| Formula | Symmetry | System | Functional | Result | observed |
|---|---|---|---|---|---|
| NbSiO<sub>4</sub> | Cmmm, orthorhombic | - | DFT-PBEsol | electronic density of states near the Fermi level (within about 0.2 eV) 0.197 states/eV per atom | - |
| alpha-elemental tin | - | - | DFT-r2SCAN | electronic density of states near the Fermi level (within about 0.2 eV) 0.024 states/eV per atom | - |
| Ti<sub>4</sub>Ge<sub>3</sub>C | Pm, monoclinic | - | DFT-PBE | electronic density of states near the Fermi level (within about 0.2 eV) 0.551 states/eV per atom | - |
| WC-type niobium mononitride | P-6m2, hexagonal | - | AM05 | electronic density of states near the Fermi level (within about 0.2 eV) 0.118 states/eV per atom; isotropic shear modulus μ (Hill approximation) 229.4 GPa; isotropic Young's modulus in the Voigt–Reuss–Hill (VRH) scheme 560.3 GPa; elastic stiffness constant C<sub>11</sub> 604.5 GPa; elastic stiffness constant C<sub>12</sub> 214.9 GPa; elastic stiffness constant C<sub>13</sub> 144.1 GPa | NbN (hexagonal epsilon, P63/mmc): shear modulus = 201 GPa (ceramic, 300 K, ultrasonic measurements); NbN (hexagonal): Young's modulus = 480 GPa |
| SnSiGe2 | P-4m2 | +1.5% biaxial strain in the (100) plane | DFT-r2SCAN | electronic density of states near the Fermi level (within about 0.2 eV) 0.017 states/eV per atom | - |
| Pd4GeSn | P-6m2 | - | rSCAN | electronic density of states near the Fermi level (within about 0.2 eV) 0.444 states/eV per atom | - |
| Ta | Im-3m | - | PW91 | electronic density of states near the Fermi level (within about 0.2 eV) 1.364 states/eV per atom; average band velocity magnitude at E<sub>F</sub> 5.847 10⁵ m/s | - |
| V<sub>6</sub>GaSi | Pm-3, cubic | -3% biaxial strain in the (001) plane | DFT-PBE | electronic density of states near the Fermi level (within about 0.2 eV) 1.293 states/eV per atom | - |
| LiPt<sub>2</sub>CuO<sub>6</sub> | R32, rhombohedral | - | AM05 | electronic density of states near the Fermi level (within about 0.2 eV) 0.796 states/eV per atom; largest local spin magnetic moment μ<sub>spin</sub> 0.000 μB | - |
| HfWN<sub>2</sub> | P4/mmm, tetragonal | - | DFT-PBE | electronic density of states near the Fermi level (within about 0.2 eV) 0.541 states/eV per atom; average band velocity magnitude at E<sub>F</sub> 6.263 10⁵ m/s | - |
| Hf<sub>3</sub>Nb<sub>3</sub>C<sub>4</sub> | P3m1, trigonal | at 8 GPa | DFT (LDA) | electronic density of states near the Fermi level (within about 0.2 eV) 0.573 states/eV per atom | - |
| NbW | P2<sub>1</sub>/m, monoclinic | - | TPSS | electronic density of states near the Fermi level (within about 0.2 eV) 0.671 states/eV per atom | - |
| Sc<sub>2</sub>ZrNbAg<sub>4</sub> | Pmm2, orthorhombic | - | DFT-r2SCAN | electronic density of states near the Fermi level (within about 0.2 eV) 0.962 states/eV per atom | - |
| B2 YZn | Pm-3m | +1% biaxial strain in the (111) plane | DFT (LDA) | electronic density of states near the Fermi level (within about 0.2 eV) 1.178 states/eV per atom; average band velocity magnitude at E<sub>F</sub> 2.763 10⁵ m/s; energy difference ΔE with respect to the unstrained lattice 1.769 meV atom⁻¹; average in-plane normal stress (+ tensile, − compressive) 1.405 GPa | - |
| MgGa<sub>3</sub> | Pm-3m, cubic | on the lattice of LuGa3 | rev-vdW-DF2 | electronic density of states near the Fermi level (within about 0.2 eV) 0.355 states/eV per atom; average band velocity magnitude at E<sub>F</sub> 12.14 10⁵ m/s; isotropic shear modulus μ (Hill approximation) 12.06 GPa; isotropic Young's modulus in the Voigt–Reuss–Hill (VRH) scheme 33.52 GPa; elastic stiffness constant C<sub>11</sub> 66.63 GPa; elastic stiffness constant C<sub>12</sub> 43.09 GPa | - |
| Ga<sub>2</sub>AlN<sub>2</sub>As | P3m1, trigonal | +2.4% uniaxial strain along [11-20] | DFT-PBEsol | electronic density of states near the Fermi level (within about 0.2 eV) 0.155 states/eV per atom; energy difference ΔE with respect to the unstrained lattice 2.559 meV atom⁻¹; uniaxial stress (+ tensile, − compressive) 2.262 GPa | - |